Computed values

rhombohedral perovskite CsGeI₃ | AM05 | volume 43.5 Å³/atom; vs measured: volume 42.79 Å³/atom (293 K, diffraction)
beta-PbO₂ | r2SCAN0 | volume 13.5 Å³/atom; vs measured: volume 13.88 Å³/atom (diffraction)
RhSb3 (Im-3) | r2SCAN-L | volume 25.7 Å³/atom; vs measured: volume 24.59 Å³/atom (diffraction)
hexagonal FeGe | PET-OMat (a learned potential that was trained on PBE), at its own relaxed structure and not DFT's | volume 14.4 Å³/atom; vs measured: FeGe (P213): volume 12.89 Å³/atom (diffraction)
211 MAX phase V₂AlC | r2SCANh | volume 11.7 Å³/atom
C14 ScMn2 (P63/mmc) | PBE0 | volume 19.2 Å³/atom
Heusler Ru₂TiSn (Fm-3m, cubic) | HSE06+D3 | volume 14.5 Å³/atom
LaIn₃ (Pm-3m, cubic) | PBE0 | volume 27.0 Å³/atom